## Pd2GeO6 [C2/m], sheet, 3 layers
HSE06+D3(BJ) results
IP: 9.3 eV

## B3Si [Imma], neutral B interstitial, 32 atoms/cell
AM05 results
calculated maximum gap around the Fermi energy: 0.714 eV
calculated gap between the highest occupied and lowest unoccupied levels: 0.000 eV
expt.: undoped B3Si (Imma): band gap = 2.0 eV (diffuse reflectance)

## CdCu2GeSe4 [Pmn21], (010) face, 13.7 Å thick layer
hybrid DFT (HSE06) results
mean NN distance: 2.386 Å
extent of the slab's atomic coordinates along the surface normal: 12.36 Å
min. internuclear distance: 2.247 Å

## Ni2CoFe2Mn [P4mm], (110) face, 6.9 Å thick layer
HSEsol results
remark: doubtful: it includes the strain energy of another functional's geometry
E_surf: 1.5 J/m2

## RhCu2Se4 [P2/m], Cl replacing Se (next to 2 Cu and 2 Rh), 1/16 substitution
PET-OMAD-S (machine-learned potential) results
substitution energy: -0.2 eV

## MgRh4Ge6 [I-42m], (001) surface, 13.6 Å film
hybrid DFT (HSE06) results
remark: doubtful
WF: 5.1 eV

## Ag5MgSr [I-4m2], neutral interstitial H atom, 28 atoms/cell
r²SCAN+SOC results
N(E) within ~0.4 eV of EF: 0.334 states/eV per atom

## Ga2Ca3O6 [I4/mmm], (101) face, 7.4 Å thick layer
HSE12 results
calculated energy gap: 4.0 eV

## V4Rh5 [I4/mmm]
DFT (r2SCAN) results
cell length a: 8.046 Å
c lattice constant: 3.766 Å
crystal density: 9.784 g/cm3
mean NN distance: 2.603 Å
min. internuclear distance: 2.585 Å

## ordered In0.75Ga0.25P0.375As0.625 [P1]
DFT (r2SCAN) results
calculated maximum gap around the Fermi energy: 0.448 eV
calculated gap between the highest occupied and lowest unoccupied levels: 0.448 eV

## WIr3Co2 [C2/m], (110) surface, 5.1 Å film
DFT-PBEsol results
E_surf: 3.3 J/m2

## Pt5Pd [P4/mmm]
PBEsol+DMFT results
calculated energy gap: 0.0 eV